Compound; Space group; Case; Method; Remark; Result; experiment
HfGe₃O₈; #65; -; DFT (PBEsol); -; "computed widest band gap in the vicinity of the Fermi level 1.903 eV; computed E_gap (HOMO-LUMO) 1.903 eV"; -
NaOH; #57; -; PBE0@PBE; -; "computed widest band gap in the vicinity of the Fermi level 6.058 eV; computed E_gap (HOMO-LUMO) 6.058 eV"; -
Mo2SSe3; P3m1; I substituting for Se (site 1 of 3), 1 in 12; PBE+D3(BJ); -; "computed widest band gap in the vicinity of the Fermi level 0.356 eV; computed E_gap (HOMO-LUMO) 0.000 eV"; -
titanium tin sulfide (TiSnS₄); #82; -; HSE06 hybrid DFT; -; "computed widest band gap in the vicinity of the Fermi level 1.838 eV; computed E_gap (HOMO-LUMO) 1.838 eV"; -
rock-salt NaI; -; silver-for-sodium substitution (Ag_Na), 1-in-16 replacement; HSE06@PBE; -; "computed widest band gap in the vicinity of the Fermi level 4.041 eV; computed E_gap (HOMO-LUMO) 4.041 eV"; undoped NaI (Fm-3m): band gap = 5.9 eV (300 K, Tl-activated scintillator)
zirconium sulfide (ZrS₃); #11; vanadium-for-zirconium substitution, 25% V doping, +2% biaxial strain in the (001) plane; DFT-LDA; doubtful; computed widest band gap in the vicinity of the Fermi level 0.349 eV; undoped ZrS3 (ZrSe3 type, P21/m): optical gap = 2.2 eV (optical absorption)
ordered Hf₀.₅Zr₀.₂₅Ti₀.₂₅O₂; #25; nitrogen-for-oxygen substitution (N_O) (site 6 of 8), with 12.5% nitrogen; PBEsol+U; -; "computed widest band gap in the vicinity of the Fermi level 1.099 eV; computed E_gap (HOMO-LUMO) 0.000 eV"; -
stishovite (SiO₂); -; boron-for-silicon substitution (B_Si), 1-in-8 replacement; DFT (PBE); -; "computed widest band gap in the vicinity of the Fermi level 5.160 eV; computed E_gap (HOMO-LUMO) 0.000 eV"; undoped SiO2 (P42/mnm): optical gap = 8.75 eV (single crystal, 290 K, optical absorption threshold)
LaAlO3; Cmcm; -; DFT-LDA; -; "computed widest band gap in the vicinity of the Fermi level 4.346 eV; computed E_gap (HOMO-LUMO) 4.346 eV"; LaAlO3 (perovskite): band gap = 5.6 eV (d-state bandgap)
beryllium zinc sulfide (BeZnS₂); #156; arsenic-for-sulfur substitution (As_S) (next to 3 Be and 1 Zn), (0001)-oriented, in-plane biaxial strain of -3%, 1 of 18 sites doped; WC; -; "computed widest band gap in the vicinity of the Fermi level 2.701 eV; computed E_gap (HOMO-LUMO) 0.000 eV"; -
hexagonal LiO; #194; neutral lithium interstitial (Liᵢ), 32-atom simulation cell; r2SCANh; doubtful; computed widest band gap in the vicinity of the Fermi level 2.715 eV; undoped LiO (P63/mmc): optical gap = 3.0 eV (powder, 295 K, UV/Vis diffuse reflectance)
ordered In₀.₅Ga₀.₂₅Al₀.₂₅N; #82; neutral indium antisite on the aluminum site (In_Al), 32-atom simulation cell, +1.5% equibiaxial strain parallel to (001); HSE06@PBE; -; "computed widest band gap in the vicinity of the Fermi level 1.700 eV; computed E_gap (HOMO-LUMO) 1.700 eV"; -